Simulation summary

Crystal & Space group & Case & Functional & Remark & Result & experimental value \\
\hline
yttrium(III) selenide & Ia-3, no. 206 & - & a search for surface states (r2SCAN) & - & surface band gap (semilocal DFT) 2.09 eV & - \\
CuAu-I ordered InGaAs2 & P-4m2 & (100) surface & band alignment in G0W0 (on r2SCAN's bands) & - & quasiparticle ionisation energy (IE) from G_0W_0 5.57 eV; depth of the G0W0 quasiparticle conduction band edge below the vacuum level 4.87 eV; G0W0 driving force for photocatalytic hydrogen evolution at pH 7 -0.85 eV; OER overpotential χ(O₂) supplied by the G₀W₀ valence band edge at pH 7 0.32 eV; limiting driving force for water splitting at pH 7 on the most stable surface (G0W0) -0.85 eV & - \\
Pd7Ag2 & P-31m, no. 162 & - & r2SCAN meta-GGA & - & bulk modulus K 163 GPa & - \\
Sr8BiAl11O24Se2(101) slab & P-4, no. 81 & - & r2SCAN meta-GGA & may be polar & γ_surf 1.09 J/m^2 & - \\
Heusler Co2FeSn(110) slab & - & - & r2SCAN meta-GGA & - & NH3 adsorption energy ΔE_ads in the molecular state from r2SCAN -0.74 eV & - \\
CuMgV2O7 & P2/c, no. 13 & - & r2SCAN meta-GGA & - & heat of formation -2.32 eV/atom & - \\
C5A3 (pentacalcium trialuminate) & - & - & r2SCAN meta-GGA & - & average volume per atom 12.7 A^3/atom & volume = 12.70 Å³/atom (diffraction) \\
Ba3ZnO4 & Pnma & - & an estimate of Ce³⁺'s light (r2SCAN+U ΔSCF and a learned potential's force constants) & - & estimated Stokes shift of the Ce³⁺ emission 0.39 eV; estimated FWHM of each of the two Ce³⁺ emission bands at room temperature 255 meV & - \\